DFT results

Compound  Space group  Case  Functional  Remark  Result  experiment
cubic BiLi3  -  -0.75% uniaxial strain along [111]  GGA-PBEsol  -  electron effective mass 0.35 electron masses  -
LuSbAs  C2, #5  +3% uniaxial strain along [010]  GGA-PBEsol  -  volume 23 Å³ per atom  -
NiCo  P4/mmm, #123  +1.5% biaxial strain in the (001) plane  r²SCAN  -  density of states within about 0.2 eV of the Fermi level 0.947 states/eV per atom; spin polarisation near the Fermi level -73.02 %; largest spin moment on one atom 1.909 μB  unstrained NiCo (alloy, Fm-3m): ordered moment = 1.8 μB (for Co, neutron diffuse scattering)
ordered Al0.25Ga0.75N  Pm, #6  -  HSE06@PBE  -  theoretical band gap 3.5 eV  Al0.25Ga0.75N (alloy, P63mc): band gap = 3.95 eV (film, 106 nm, 300 K, spectroscopic ellipsometry)
CoBr2  P-3m1, #164  -  rev-vdW-DF2  without LO-TO splitting  highest zone-center phonon 187 cm⁻¹  -
zinc-blende ZnS  F-43m  -  GW (G₀W₀@LDA)  -  theoretical band gap 3.4 eV  band gap = 3.84 eV (β, zincblende)
ZrCo2  Fd-3m  -  r²SCAN  -  bulk modulus 203 GPa  bulk modulus = 153 GPa
YSi2  P6/mmm  -  DFT-LDA  -  theoretical band gap 0.0 eV  YSi2 (phase not stated): band gap = 0 eV (metallic, no gap)
IrCo3  Pmm2, #25  -  revPBE  -  magnetic moment 1.3 μB per atom  -
ordered AlP0.6As0.4  I-4m2, #119  -  GGA-PBEsol  doubtful  electron effective mass 0.36 electron masses  -
In3PSb2  Imm2, #44  -1.5% uniaxial strain along [100]  MACE-MPA-0 (machine-learned potential)  -  energy relative to the unstrained cell 1.286 meV/atom; uniaxial stress, positive in tension -0.845 GPa  -
AlPS4  P-42c, #112  +1% biaxial strain in the (001) plane  PBE+D3(BJ)  -  lowest optical phonon at the zone centre (negative if imaginary) 69.90 cm⁻¹  -
MoZrN2  P4/mmm, #123  -  GGA-PBE  -  density of states within about 0.2 eV of the Fermi level 0.634 states/eV per atom; mean Fermi velocity 4.989 10⁵ m/s  -
cubic perovskite FeSrO3  -  spins ferromagnetic  GGA-PBEsol  -  magnetic moment 0.7 μB per atom  FeSrO3 (Pm-3m): saturation moment per atom = 0.7 μB (in a saturating field, 4 K, pulsed-field magnetization along [111])
ZnRe2  I4/mmm, #139  -  GGA-PBEsol  without LO-TO splitting  highest zone-center phonon 226 cm⁻¹  -
Lu2Y2La2O9  P3m1, #156  -  GGA-PBE  doubtful  hole mass (harmonic mean over directions) 6.162 m_e  -
GeS  -  sheet  GGA-PBE  doubtful: it relaxed to a cell whose proportions differ from the given one's by over 8%  theoretical band gap 1.7 eV  -
FeNi3  C2/m, #12  -0.5% biaxial strain in the (001) plane  revPBE  -  magnetic moment 1.2 μB per atom  unstrained FeNi3 (Cu3Au type, Pm-3m): saturation moment per atom = 1.2 μB (ordered, approximate)
YNaAsBr  P4/mmm, #123  -3% biaxial strain in the (001) plane, other dimensions held  optB88-vdW  doubtful  density of states within about 0.2 eV of the Fermi level 0.030 states/eV per atom  -
ordered Mg0.25Cd0.25Zn0.5Te  P-4m2, #115  -  PBE+D3(BJ)  -  formation energy -0.5 eV per atom  -
ordered LaCl1.5I1.5  Amm2, #38  -  optB88-vdW  doubtful  hole mass (harmonic mean over directions) 0.881 m_e  -
NbTa2N3  P-6, #174  +2% biaxial strain in the (10-10) plane, other dimensions held  GGA-PBEsol  -  mean distance to the nearest neighbour 2.090 Å; shortest distance from Nb to its first shell of neighbours 2.194 Å; longest distance from Nb to its first shell of neighbours 2.208 Å  -
AlGa3In2N6  Pm, #6  -  PBE+D3  -  theoretical band gap 0.5 eV  -
InN  P-6m2, #187  -  AM05  -  density of states within about 0.2 eV of the Fermi level 0.200 states/eV per atom; mean Fermi velocity 3.999 10⁵ m/s; energy relative to the wurtzite structure 543.5 meV/atom  -
BiF3  Fm-3m, #225  -  DFT-LDA  -  volume 11 Å³ per atom  volume = 12.10 Å³/atom (295 K, diffraction)
Ga6ZrBa  P4/mmm, #123  -  GGA-PBE  -  formation energy -0.3 eV per atom  -
low cristobalite (SiO2)  -  -  Tersoff (force field)  -  volume 15 Å³ per atom  volume = 14.35 Å³/atom (diffraction)
PbAl3Pd4  R3, #146  -  WC  -  theoretical band gap 0.0 eV  -
Ni2AgNa13O9  P3, #143  -  PBE+U  -  magnetic moment 0.2 μB per atom  -
Ba3GeO5  I4/mcm, #140  -  rigid-ion Morse (force field)  -  volume 18 Å³ per atom  -
MoKS2  P-1, #2  -  SevenNet-l3i5 (machine-learned potential)  doubtful  lowest optical phonon at the zone centre (negative if imaginary) 51.26 cm⁻¹  -
NbWS4  -  2D form  WC  -  density of states within about 0.2 eV of the Fermi level 0.455 states/eV per atom  -